- Cd3ZnS3Se (P3m1): PBE atomic volume 25.5 Å³/atom
- monoclinic Mg₅PbS₃Se₃ (Cm), at 4 GPa: r2SCAN distance from selenium to the furthest atom in its first coordination sphere 2.825 Å, (V − V0)/V0 -6.934 %
- tetragonal Bi₂Co₂TiZr (P4̄m2), fixed ZrTiCo₂Sb₂ cell: PBEsol (remark: doubtful) orientationally averaged electronic relative permittivity εr,∞ 20.29, n∞ (orientational average) 4.505
- monoclinic hafnium titanate (C2/m): r2SCAN E_f -3.59 eV atom⁻¹ [experiment: HfTiO4 (orthorhombic alpha-PbO2 type, disordered, Pbcn): formation enthalpy = -2034 kJ/mol (powder, 298 K, oxide-melt solution calorimetry with tabulated oxide enthalpies)]